{"compound": "BP (boron phosphide)", "system": "2D form", "method": "RPBE", "remark": "without LO-TO splitting", "top optical phonon [cm-1]": 944}
{"compound": "AgCuIn", "space_group": "P3m1", "method": "MACE-MPA-0 (machine-learned potential)", "remark": "without LO-TO splitting", "top optical phonon [cm-1]": 157}
{"compound": "Sr2NCl (strontium nitride chloride)", "space_group": "R-3m, #166", "method": "GGA-PBE", "remark": "without LO-TO splitting", "top optical phonon [cm-1]": 374}
{"compound": "Sr2TiIrO6", "space_group": "I4/m, #87", "method": "GGA-PBEsol", "remark": "without LO-TO splitting", "top optical phonon [cm-1]": 812}
{"compound": "AlB2-type titanium diboride", "method": "GGA-PBEsol", "remark": "without LO-TO splitting", "top optical phonon [cm-1]": 903}
{"compound": "marcasite-type RuSb2", "space_group": "Pnnm", "method": "GGA-PBEsol", "remark": "without LO-TO splitting", "top optical phonon [cm-1]": 249}
{"compound": "TiAsCl", "space_group": "P3m1, #156", "method": "PBE+D3(BJ)", "remark": "without LO-TO splitting", "top optical phonon [cm-1]": 321}
{"compound": "Mg2AuGe", "space_group": "F-43m, #216", "method": "PET-OMat-S (machine-learned potential)", "remark": "without LO-TO splitting", "top optical phonon [cm-1]": 242}
{"compound": "SiHfSe4", "space_group": "Cmmm, #65", "method": "GGA-PBE", "remark": "without LO-TO splitting", "top optical phonon [cm-1]": 357}
{"compound": "ordered PtGe0.5Si0.5", "space_group": "P4/mmm, #123", "method": "MACE-MPA-0 (machine-learned potential)", "remark": "without LO-TO splitting", "top optical phonon [cm-1]": 269}
{"compound": "ordered PbS0.5Se0.5", "space_group": "R-3m, #166", "system": "-0.5% uniaxial deformation along [1-100]", "method": "PET-MAD-S 1.6 (machine-learned potential)", "remark": "without LO-TO splitting", "top optical phonon [cm-1]": 188}
{"compound": "LaZnPO", "space_group": "P4/nmm, #129", "system": "biaxially strained by +0.5% in the (100) plane", "method": "GGA-PBE", "remark": "without LO-TO splitting", "top optical phonon [cm-1]": 434}
{"compound": "Ga2S3", "space_group": "R-3c", "system": "on the lattice of In2S3", "method": "PET-OMat-S (machine-learned potential)", "remark": "without LO-TO splitting", "top optical phonon [cm-1]": 240, "experiment": "unstrained Ga2S3 (Cc): highest zone-centre phonon 411 cm⁻¹ (powder, infrared spectroscopy)"}
{"compound": "KInF4 (potassium tetrafluoroindate)", "space_group": "I-4m2, #119", "method": "DFT-LDA", "remark": "doubtful; without LO-TO splitting", "top optical phonon [cm-1]": 536}
{"compound": "InAlSb2", "space_group": "R3m", "system": "at 1 GPa", "method": "GGA-PBE", "remark": "without LO-TO splitting", "top optical phonon [cm-1]": 306}
{"compound": "ordered Si0.5Ge0.5", "space_group": "P6_3mc, #186", "system": "biaxially strained by -4.5% in the (0001) plane", "method": "GFN1-xTB (tight binding)", "remark": "without LO-TO splitting", "top optical phonon [cm-1]": 497, "experiment": "Si0.5Ge0.5 (diamond-type random alloy, Fd-3m): highest zone-centre phonon 490 cm⁻¹ (film, 300 K, Raman scattering)"}
{"compound": "AgCuN", "space_group": "P-6m2, #187", "method": "DFT-LDA", "remark": "without LO-TO splitting", "top optical phonon [cm-1]": 578}
{"compound": "wurtzite cuprous chloride", "system": "biaxially strained by +0.5% in the (0001) plane", "method": "PW91", "remark": "without LO-TO splitting", "top optical phonon [cm-1]": 242, "experiment": "unstrained CuCl (F-43m): highest zone-centre phonon 166 cm⁻¹ (4.2 K, inelastic neutron scattering)"}
{"compound": "PbHgSeTe", "space_group": "R3m", "method": "GGA-PBEsol", "remark": "without LO-TO splitting", "top optical phonon [cm-1]": 124}
{"compound": "rocksalt thorium mononitride", "space_group": "Fm-3m, #225", "method": "GGA-PBEsol", "remark": "without LO-TO splitting", "top optical phonon [cm-1]": 371}
{"compound": "wurtzite GaAs", "space_group": "P63mc", "method": "PBE+D3(BJ)", "remark": "without LO-TO splitting", "top optical phonon [cm-1]": 269, "experiment": "GaAs (P63mc): highest zone-centre phonon 267 cm⁻¹ (nanostructure, Raman scattering at room temperature)"}
{"compound": "KH2PO3S", "space_group": "Cm, #8", "system": "(010) biaxial strain, ε_∥ = +1%, ε_⊥ = 0", "method": "GGA-PBEsol", "remark": "without LO-TO splitting", "top optical phonon [cm-1]": 2293}
{"compound": "W2MoO6", "space_group": "P3m1", "method": "rVV10", "remark": "without LO-TO splitting", "top optical phonon [cm-1]": 697}
{"compound": "cubic Laves phase SrIr2", "method": "GGA-PBEsol", "remark": "without LO-TO splitting", "top optical phonon [cm-1]": 197}
{"compound": "Pb2ZrSnO6", "space_group": "Pmm2, #25", "method": "MACE-MPA-0 (machine-learned potential)", "remark": "without LO-TO splitting", "top optical phonon [cm-1]": 662}
{"compound": "TaRhCo2", "space_group": "P4/mmm, #123", "method": "SevenNet-0 (machine-learned potential)", "remark": "without LO-TO splitting", "top optical phonon [cm-1]": 224}
{"compound": "AgP2BiSe6", "system": "2D form", "method": "PET-OMAD-S (machine-learned potential)", "remark": "without LO-TO splitting", "top optical phonon [cm-1]": 439}
{"compound": "ordered Hf0.5Ti0.5Ge", "space_group": "R-3m, #166", "method": "PET-OMat-S (machine-learned potential)", "remark": "without LO-TO splitting", "top optical phonon [cm-1]": 271}
{"compound": "ordered MoSe1.5Te0.5", "space_group": "P3m1, #156", "method": "MACE-MPA-0+D3(BJ) (machine-learned potential)", "remark": "without LO-TO splitting", "top optical phonon [cm-1]": 329}
{"compound": "LaMgBiSb", "space_group": "P4/nmm, #129", "method": "MACE-MPA-0 (machine-learned potential)", "remark": "without LO-TO splitting", "top optical phonon [cm-1]": 217}
{"compound": "FeCoZnSi", "space_group": "F-43m, #216", "method": "GGA-PBE", "remark": "without LO-TO splitting", "top optical phonon [cm-1]": 277}
{"compound": "Al4Ge", "space_group": "R-3m, #166", "method": "MACE-MPA-0 (machine-learned potential)", "remark": "without LO-TO splitting", "top optical phonon [cm-1]": 354}